DFT results

osmium digermanide (C2/m, #12)
functional: r2SCAN+D4
volume: 15.6 Å³ per atom

B1 rubidium fluoride, r2SCAN+rVV10 optimized structure
functional: r2SCAN
electronic permittivity: 2.06
expt.: electronic permittivity 1.94

MgZn2-type HfMn2
functional: optB88-vdW
spin moment of Hf: 0.09 μB
spin moment of Mn: 1.03 μB

PbTaSe2 (P-6m2, #187)
functional: BEEF-vdW
magnetic moment: 0.00 μB per atom

AgGaTe2 (I-42d)
functional: PBE
lattice constant a: 6.409 Å
lattice constant c: 12.321 Å
expt.: a = 6.301, c = 11.96 Å (chalcopyrite, 298 K)

La3S4 (I-43d, #220)
functional: MS2
volume: 23.5 Å³ per atom
expt.: volume 23.76 Å³/atom (diffraction)

NaSb (P21/c, #14)
functional: PBE
formation energy: -0.33 eV per atom
expt.: formation enthalpy -66.2 kJ/mol

α-vanadium pentoxide
functional: B3LYP
volume: 14.7 Å³ per atom
expt.: volume 12.80 Å³/atom (292 K, diffraction)

chalcopyrite cadmium germanium phosphide
functional: revTPSS
theoretical band gap: 0.95 eV
expt.: band gap 1.8 eV (chalcopyrite, 298 K)

L21 Mn2VAl
functional: rVV10
spin moment of Mn: 1.32 μB
spin moment of V: 0.65 μB
expt.: ordered moment 1.5 μB (L21, for Mn, 298 K, neutron powder diffraction), ordered moment 0.9 μB (for V, by neutron diffraction)

LaPdBi (F-43m, #216)
functional: optB88-vdW
formation energy: -1.00 eV per atom

CsTmCdTe3 (Cmcm, #63), r2SCAN+rVV10 optimized structure
functional: an optimally tuned hybrid
remark: 4f levels left out
theoretical least direct gap: 2.84 eV
expt.: band gap 2.01 eV (orthorhombic)

Be3Al2Si6O18 beryl
functional: vdW-DF-cx
lattice constant a: 9.273 Å
lattice constant c: 9.260 Å
expt.: a = 9.21, c = 9.17 Å (beryl, alkali-free natural beryl)

Heusler LiPd2Ge (Fm-3m)
functional: MS2
formation energy: -0.62 eV per atom

KAg2SbS4 (I-42m, #121)
functional: PBE+D3
theoretical least direct gap: 0.99 eV

mercurous fluoride (I4/mmm, #139)
functional: r2SCAN0
theoretical band gap: 3.26 eV

ScCo2 (Fd-3m, #227)
functional: r2SCAN
volume: 13.7 Å³ per atom
expt.: volume 13.63 Å³/atom (diffraction)

manganese phosphorus trisulfide (C2/m, #12)
functional: r2SCAN+D3
remark: D3 may have made this false
theoretical band gap: 1.88 eV
expt.: band gap 3.0 eV (monoclinic)

wurtzite beryllium oxide (P63mc, #186)
functional: BLYP
theoretical least direct gap: 7.66 eV
expt.: band gap 10.5 eV

Nb3Se5Cl7 (P21/m, #11)
functional: vdW-DF2
volume: 27.7 Å³ per atom
expt.: volume 24.81 Å³/atom (diffraction)

skutterudite cobalt triarsenide
functional: r2SCAN
lattice constant a: 8.199 Å
expt.: a = 8.208 Å (D0_2)

kesterite copper zinc germanium selenide, with r2SCAN cell and atomic positions
functional: HSE06 with spin-orbit coupling
theoretical band gap: 0.98 eV
expt.: band gap 1.38 eV (powder, diffuse reflectance)

hcp Hf (P63/mmc)
functional: PBE
lattice constant a: 3.204 Å
lattice constant c: 5.069 Å
expt.: a = 3.19 Å (experimental value quoted from Kittel and Donohue)

Sr-122 (I4/mmm, #139)
functional: r2SCANh
lattice constant a: 3.983 Å
lattice constant c: 12.918 Å
expt.: a = 3.926, c = 12.375 Å (tetragonal ThCr2Si2 type, powder X-ray diffraction)